{"compound": "monoclinic gallium monobromide", "space_group": "No. 12", "system": "in the GaCl lattice", "method": "HSE06+D3(BJ)", "theoretical min. direct gap [eV]": 1.092}
{"compound": "monoclinic Sb4O2S2TeSe", "space_group": "No. 8", "system": "under uniaxial strain of +1% in the [010] direction", "method": "optB88-vdW", "theoretical min. direct gap [eV]": 0.802}
{"compound": "tetragonal ZnSrBaN2", "space_group": "No. 107", "method": "HSE06 hybrid DFT", "theoretical min. direct gap [eV]": 1.572}
{"compound": "monoclinic Hf2N2O", "space_group": "No. 12", "method": "HSE06 hybrid DFT", "theoretical min. direct gap [eV]": 3.281}
{"compound": "monoclinic ordered Cs0.2K0.4Rb0.4F", "space_group": "No. 12", "method": "r2SCAN meta-GGA", "theoretical min. direct gap [eV]": 6.531}
{"compound": "triclinic HgCu2BrCl2I", "space_group": "No. 1", "system": "+1.6% equibiaxial strain in (001)", "method": "optB88-vdW", "theoretical min. direct gap [eV]": 0.370}
{"compound": "tetragonal TlMgCsF4", "space_group": "No. 107", "method": "evGW0@r2SCAN", "theoretical min. direct gap [eV]": 7.330}
{"compound": "Cs3As", "space_group": "Fm-3m", "method": "DFT (PBEsol)", "theoretical min. direct gap [eV]": 1.089}
{"compound": "orthorhombic LaBrI2", "space_group": "No. 63", "system": "-3% equibiaxial strain in (010)", "method": "HSE06+D3", "theoretical min. direct gap [eV]": 3.122, "ΔE vs. the undeformed cell [meV/atom]": 15.15, "avg. in-plane stress (+ = tension) [GPa]": -2.217}
{"compound": "tetragonal digallium pentatelluride", "space_group": "No. 87", "experimental value": "Ga2Te5 (I4/m): smallest direct gap 1.36 eV (film, optical absorption corrected for scattering)", "method": "HSE06 hybrid DFT", "theoretical min. direct gap [eV]": 1.704}
{"compound": "ScSeF", "space_group": "C2/m", "system": "+2.25% biaxial strain in the (001) plane", "method": "r2SCAN meta-GGA", "theoretical min. direct gap [eV]": 2.141}
{"compound": "orthorhombic ordered In0.75Al0.25As0.5Sb0.5", "space_group": "No. 25", "system": "under uniaxial strain of +2% in the [010] direction", "method": "r2SCAN0", "theoretical min. direct gap [eV]": 1.343}
{"compound": "monoclinic NaSbOCl4", "space_group": "No. 12", "method": "DD-r2SCANH+SOC", "theoretical min. direct gap [eV]": 3.715}
{"compound": "tetragonal CaRb2Cl2Br2", "space_group": "No. 139", "method": "LDA+U", "theoretical min. direct gap [eV]": 4.165}
{"compound": "rhombohedral ordered Sr0.5Ca0.5S", "space_group": "No. 166", "method": "HSE06 hybrid DFT", "theoretical min. direct gap [eV]": 4.126}
{"compound": "orthorhombic Al3P2As", "space_group": "No. 21", "method": "DFT (PBEsol)", "theoretical min. direct gap [eV]": 1.367}
{"compound": "orthorhombic MoLaN3", "space_group": "No. 40", "method": "HSE06 hybrid DFT", "theoretical min. direct gap [eV]": 1.951}
{"compound": "orthorhombic AlIn5P6", "space_group": "No. 25", "system": "in the In5AlAs6 lattice", "method": "MGGAC", "theoretical min. direct gap [eV]": 1.483}
{"compound": "monoclinic Au4H4SeS3", "space_group": "No. 8", "method": "r2SCAN+D3(BJ)", "theoretical min. direct gap [eV]": 1.926}
{"compound": "monoclinic AlGaZnS2O2", "space_group": "No. 5", "method": "B1WC", "theoretical min. direct gap [eV]": 2.819}
{"compound": "InGa7Se6S2", "space_group": "P3m1", "system": "-1% uniaxial strain along [11-20]", "method": "HSE06+D3(BJ)", "theoretical min. direct gap [eV]": 1.861, "ΔE vs. the undeformed cell [meV/atom]": 0.721, "uniaxial stress σ (positive in tension) [GPa]": -0.992}
{"compound": "α-N", "space_group": "Pa-3", "system": "at 3 GPa", "experimental value": "N2 (Pa-3): optical gap 8.5 eV (film, 6 K, VUV absorption)", "method": "vdW-DF3-opt1", "theoretical min. direct gap [eV]": 6.611}
{"compound": "tetragonal BeMgGe2P4", "space_group": "No. 82", "system": "in the MgBeSi2P4 lattice", "method": "DD-PBE0", "theoretical min. direct gap [eV]": 1.759}
{"compound": "tetragonal ordered In0.2Ga0.8As", "space_group": "No. 82", "system": "in the InGa4P5 lattice", "experimental value": "In0.2Ga0.8As (alloy, F-43m): band gap 1.13 eV (film, 300 K, direct, epitaxial single crystal on (100) GaAs, n = 1e17 to 1e18 cm-3, electroreflectance)", "method": "HISS+SOC", "theoretical min. direct gap [eV]": 2.300}
{"compound": "rhombohedral SnIn2ZnO6", "space_group": "No. 146", "system": "under uniaxial strain of +2.4% in the [0001] direction, other dimensions fixed", "method": "HSE06 hybrid DFT", "theoretical min. direct gap [eV]": 2.871}
{"compound": "Zr3SSe5", "space_group": "P3m1", "method": "HSE06+D3(BJ)", "theoretical min. direct gap [eV]": 1.507}
{"compound": "cubic ordered Cd0.75Zn0.25O", "space_group": "No. 215", "experimental value": "Cd0.75Zn0.25O (alloy, Fm-3m): optical gap 2.8 eV", "method": "HISS", "theoretical min. direct gap [eV]": 2.029}
{"compound": "tetragonal ordered In0.25Ga0.5Al0.25Sb", "space_group": "No. 111", "method": "DD-r2SCANH", "theoretical min. direct gap [eV]": 0.801}
{"compound": "rhombohedral AgCsF2", "space_group": "No. 166", "system": "in the RbAgF2 lattice", "method": "DD-r2SCANH+SOC", "theoretical min. direct gap [eV]": 7.710}
{"compound": "ZrS2", "space_group": "R-3m", "method": "HSE06 hybrid DFT", "theoretical min. direct gap [eV]": 2.470}
{"compound": "trigonal MgLiNaSe2", "space_group": "No. 156", "method": "vdW-DF2", "theoretical min. direct gap [eV]": 2.036}
{"compound": "trigonal silver(I) dicyanamide", "system": "under uniaxial strain of +3% in the [1-100] direction, other dimensions fixed", "method": "LC-ωPBE+SOC", "theoretical min. direct gap [eV]": 9.757}